* Al2CuMg, (001)-oriented slab, about 11 Å thick, with In for the outermost Al: DFT (PBEsol) (remark: doubtful) density of states within about 0.2 eV of the Fermi level 0.461 states/eV per atom
* NbO4Ti (100) (space group I-4m2, no. 119), 3.9 Å film: DFT (PBEsol) density of states within about 0.2 eV of the Fermi level 0.383 states/eV per atom
* V2PAsS6 (space group Cm): DFT-LDA density of states within about 0.2 eV of the Fermi level 0.537 states/eV per atom, spin polarisation near the Fermi level 98.61 %, largest spin moment on one atom 2.113 μB
* Ti2ZrCN2 (space group I4mm), (110) surface, 4.4 Å film: DFT-LDA density of states within about 0.2 eV of the Fermi level 0.478 states/eV per atom
* AgCoFe2 (space group Pmmm, no. 47): DFT (PBE) density of states within about 0.2 eV of the Fermi level 0.721 states/eV per atom, mean Fermi velocity 3.176 10⁵ m/s, spin polarisation near the Fermi level -56.75 %, largest spin moment on one atom 2.688 μB, shear modulus (Hill average) 42.91 GPa, Young's modulus (Hill average) 116.3 GPa
* AuCuSn2 (11-20) (space group P-6m2, no. 187), 6.3 Å film: r2SCAN meta-GGA (remark: doubtful) density of states within about 0.2 eV of the Fermi level 0.394 states/eV per atom
* CrSi2 (space group I4/mmm), (110) surface, 6.5 Å film: DFT (PBEsol) (remark: doubtful) density of states within about 0.2 eV of the Fermi level 0.917 states/eV per atom
* Tl (space group Im-3m): RPBE (remark: doubtful) density of states within about 0.2 eV of the Fermi level 0.477 states/eV per atom
* AlCuNi (010) (space group Imm2, no. 44), 8.3 Å film: AM05 density of states within about 0.2 eV of the Fermi level 0.507 states/eV per atom
* NbSSe (space group R3m), sheet, 1 layer: DFT (PBE) density of states within about 0.2 eV of the Fermi level 0.902 states/eV per atom
* Pt2Bi3Sb (space group R-3), (0001) surface, 11.9 Å film: r2SCAN meta-GGA density of states within about 0.2 eV of the Fermi level 0.565 states/eV per atom
* Si6VW2 (space group Fmmm, no. 69): RPBE density of states within about 0.2 eV of the Fermi level 0.322 states/eV per atom
* scandium monogermanide (010) (space group Cmcm, no. 63), 15.2 Å film: DFT-LDA density of states within about 0.2 eV of the Fermi level 0.569 states/eV per atom
* Al4Mg (010) (space group P-1, no. 2), 9.4 Å film: DFT (PBEsol) density of states within about 0.2 eV of the Fermi level 0.475 states/eV per atom
* 4H-niobium(IV) selenide (space group P-6m2, no. 187), two-dimensional crystal, 1 layer: PBE+D3(BJ) density of states within about 0.2 eV of the Fermi level 0.884 states/eV per atom
* Cu2Ni, (010)-oriented slab, about 11 Å thick, with Fe for the outermost Cu: DFT (PBEsol) density of states within about 0.2 eV of the Fermi level 0.836 states/eV per atom, spin polarisation near the Fermi level -46.12 %
* AlCu2Ni (space group F-43m, no. 216): r2SCAN meta-GGA density of states within about 0.2 eV of the Fermi level 0.385 states/eV per atom, mean Fermi velocity 8.384 10⁵ m/s, shear modulus (Hill average) 45.28 GPa, Young's modulus (Hill average) 124.7 GPa, elastic constant C11 175.6 GPa, elastic constant C12 164.8 GPa
* GeSiTi (space group F222, no. 22): optB88-vdW density of states within about 0.2 eV of the Fermi level 0.361 states/eV per atom
* CsCl-type FeTi: r²SCAN+rVV10 density of states within about 0.2 eV of the Fermi level 0.202 states/eV per atom, mean Fermi velocity 5.309 10⁵ m/s
* K2Ba3Sr3 (space group R3m), (11-20) surface, 10.6 Å film: DFT (PBE) density of states within about 0.2 eV of the Fermi level 1.403 states/eV per atom
* Pt4Ru, (001)-oriented slab, about 14 Å thick ({110} on the underlying cubic axes): PBEsol+SOC density of states within about 0.2 eV of the Fermi level 1.250 states/eV per atom
* Al3Ga, (100)-oriented slab, about 13 Å thick ({211} on the underlying cubic axes): DFT (PBE) density of states within about 0.2 eV of the Fermi level 0.416 states/eV per atom
* L10 iron palladium (space group P4/mmm, no. 123): DFT (PBE) density of states within about 0.2 eV of the Fermi level 0.690 states/eV per atom, mean Fermi velocity 4.634 10⁵ m/s, spin polarisation near the Fermi level -61.87 %, largest spin moment on one atom 2.963 μB [observed: ordered moment 3.01 μB (for Fe, extrapolated from room temperature to 0 K, by neutron diffraction)]
* hexagonal niobium disilicide (0001), 11.0 Å film: DFT-LDA density of states within about 0.2 eV of the Fermi level 0.789 states/eV per atom
* VN (space group P63mc), (11-20) surface, 8.9 Å film: DFT (PBE) density of states within about 0.2 eV of the Fermi level 0.797 states/eV per atom
* Al3CoCu (11-20) (space group P3m1, no. 156), 8.1 Å film: DFT (PBEsol) density of states within about 0.2 eV of the Fermi level 0.483 states/eV per atom
* hcp Ru (space group P63/mmc), (0001) surface, 4.3 Å film: DFT (PBEsol) density of states within about 0.2 eV of the Fermi level 1.381 states/eV per atom
* CaCd3, (111)-oriented slab, about 13 Å thick: revPBE (remark: doubtful) density of states within about 0.2 eV of the Fermi level 0.518 states/eV per atom
* metallic silver (11-20) (space group R-3m, no. 166), 7.1 Å film: LDA (VWN) density of states within about 0.2 eV of the Fermi level 0.273 states/eV per atom
* NbCd3 (space group Pm-3m), (111) surface, 9.8 Å film: DFT (PBEsol) density of states within about 0.2 eV of the Fermi level 0.948 states/eV per atom
* titanium monosilicide (space group Cmmm, no. 65): WC density of states within about 0.2 eV of the Fermi level 0.533 states/eV per atom
* Pt2SSe5Sn (space group Cm, no. 8): PBE+D3(BJ) (remark: doubtful) density of states within about 0.2 eV of the Fermi level 0.081 states/eV per atom